Computed values

Q: What does HSE06 give for Pt5CdSi in P4/mmm?
A: The lowest optical phonon frequency at Γ (imaginary shown as negative) is 60.00 cm⁻¹.

Task: estimate the HSEsol result for Ir2CoPdSi2 in P3m1 ((0001)-plane biaxial strain: -3%, cell clamped out of plane).
Answer: DOS near EF (about ±0.4 eV) 0.274 states/eV per atom, spin polarization near the Fermi level -16.30 % and maximum local spin moment 1.999 Bohr magnetons

Q: What does PBEsol+D3(BJ) give for SrN6 in Fddd?
A: The heat of formation is -0.6 eV per atom.
Experiment gives it a formation enthalpy of 8.8 kJ/mol (298 K).

Q: What does LDA give for MoPt5Cu4 in P4/mmm (biaxially strained by -1% in the (001) plane)?
A: The DOS near EF (about ±0.2 eV) is 0.776 states/eV per atom.

Q: What does HSE06 give for MnCoPd2Cu8 in I4mm?
A: The theoretical band gap Eg is 0.0 eV.

Q: What does LDA give for ordered KAuSe0.5S2.5 in C2 (remark: doubtful: it includes the strain energy of another functional's geometry)?
A: The heat of formation is -0.4 eV per atom.

Q: What does HSE06 give for HfCdMg2 in P4/mmm (at the lattice parameters of TiCdMg2)?
A: The bulk modulus K is 90 GPa.

Q: What does revM06 give for hexagonal SrNiO3 in P63/mmc?
A: The strong optical absorption onset E_onset at 10 μm⁻¹ is 5.456 eV, the optical reflectivity at a wavelength of 589 nm is 14.11 %, the real part of the complex refractive index at 589 nm is 2.203, the imaginary refractive index (589 nm) is 0.000, the real part of the complex refractive index at 193 nm is 2.448 and the imaginary refractive index (193 nm) is 1.574.

Q: What does HSE06+D3(BJ) give for beta-V2O5 (+3% axial strain along [010] at fixed cross-section)?
A: The theoretical minimum vertical band gap is 3.066 eV.
Experimentally, unstrained V2O5 (Pmmn) has a smallest direct gap of 2.3 eV (powder, diffuse reflectance).

Task: estimate the PET-MAD-S 1.6 (machine-learned potential) result for ordered Hf0.75Zr0.25O2 in Amm2 (biaxially strained by +2% in the (001) plane).
Answer: volume 12 Å^3/atom

Task: estimate the PET-OMat-S (machine-learned potential) result for AgGaS2 in P-4m2 (at the lattice parameters of AgGaSe2).
Answer: isotropic shear modulus μ (Hill approximation) 19.13 GPa, Young's modulus (Voigt–Reuss–Hill average) 45.99 GPa, elastic stiffness c11 59.18 GPa, elastic stiffness c12 2.75 GPa, elastic stiffness c13 15.08 GPa and elastic stiffness c33 47.52 GPa
Experiment gives unstrained AgGaS2 (I-42d) a shear modulus of 19 GPa and a Young's modulus of 52 GPa.

Q: What does PBEsol give for YLiGa in C2/m (remark: doubtful: two programs disagree under PBEsol)?
A: The volume is 20 Å^3/atom.

Q: What does LDA give for ordered Cs1.5Rb0.5IrClBr5 in Pmm2 (at p = 8 GPa)?
A: The DOS near EF (about ±0.4 eV) is 0.664 states/eV per atom.

Task: estimate the HSE06 result for ordered Mg0.5Cd0.5SnO3 in R3.
Answer: theoretical band gap Eg 3.5 eV

Q: What does rVV10 give for C2F6Hg2O6S2 in P-1 (at 3 GPa)?
A: The lowest optical phonon frequency at Γ (imaginary shown as negative) is 36.70 cm⁻¹.

Q: What does PBEsol give for CsCdH3 in Pm-3m?
A: The heat of formation is -0.1 eV per atom.

Q: What does EAM (force field) give for CoPt2Cu5 in I4/mmm?
A: The elastic stiffness c44 is 102.6 GPa, the Hill-averaged Poisson ratio is 0.399, the polycrystalline longitudinal sound velocity is 3.853 km s⁻¹, the aggregate shear-wave velocity VS is 1.579 km s⁻¹ and the Debye temperature from elastic wave velocities is 232.8 K.

Q: What does r²SCAN+D3(BJ) give for Mg2ScAs2 in P-3m1 (biaxially strained by -2% in the (10-10) plane)?
A: The volume is 20 Å^3/atom.

Task: estimate the rSCAN result for ZrNbVN3 in Imm2 (-0.8% biaxial strain in the (001) plane).
Answer: net spin moment 0.3 μB/atom

Q: What does r2SCAN give for Cd2LaRh in Cmcm?
A: The heat of formation is -0.6 eV per atom.

Task: estimate the PBEsol result for Al2Ga2BP5 in R3m (R3m order with 14% unlike pairs).
Answer: theoretical band gap Eg 0.7 eV

Q: What does r2SCAN give for Zr6GaSi in P-6m2?
A: The lattice parameter along the a axis is 6.118 Å, the unit-cell edge length c is 5.002 Å, the D_calc is 6.607 g/cm³ and the ⟨dNN⟩ is 2.977 Å.

Q: What does LDA give for TiS in P-6m2?
A: The DOS near EF (about ±0.2 eV) is 0.194 states/eV per atom and the average Fermi velocity is 2.243 10⁵ m/s.

Task: estimate the MACE-MPA-0 (machine-learned potential) result for RbSeO2F in P2_1/m.
Answer: volume 23 Å^3/atom

Task: estimate the r2SCAN result for LiSc2BiO6 in R3 (remark: doubtful).
Answer: harmonic mean of the directional hole effective masses 1.988 m_0

Q: What does BEEF-vdW give for V8Zn in I4/mmm (uniaxial strain ∥ [100]: +0.5%) (remark: doubtful: the average over energy may be far from the value at the Fermi level itself, and can even change the other way)?
A: The DOS near EF (about ±0.2 eV) is 1.269 states/eV per atom.

Q: What does HSE06 give for PdAuCu3 in C2/c (under +3% shear between [010] and [100])?
A: The DOS near EF (about ±0.2 eV) is 0.227 states/eV per atom.

Q: What does PBEsol give for ZnY2GeN4 in I-42m?
A: The D_calc is 5.315 g/cm³, the ⟨dNN⟩ is 2.010 Å, the lattice parameter along the a axis is 4.945 Å, the unit-cell edge length c is 9.501 Å and the mean distance between the yttrium site and the 4 closest atoms is 2.214 Å.

Task: estimate the rev-vdW-DF2 result for Te3Se4 in C2/m.
Answer: DOS near EF (about ±0.2 eV) 0.145 states/eV per atom

Task: estimate the GLLB-SC result for C6F8O4 in P-1 (uniaxial strain ∥ [100]: +1.5%).
Answer: theoretical minimum vertical band gap 5.102 eV

Q: What does r2SCAN give for FeAl in Pnma (remark: doubtful)?
A: The heat of formation is -0.2 eV per atom.
Measurements on FeAl (B2, Pm-3m) find a formation enthalpy of -12.2 kcal/mol.

Task: estimate the PBEsol+DMFT result for Ti2ZnN in R-3m.
Answer: maximum dynamically screened moment of a d shell in the paramagnetic state 0.134 Bohr magnetons, instantaneous d-shell moment (maximum over sites) 1.577 Bohr magnetons and quasiparticle mass renormalisation 1.188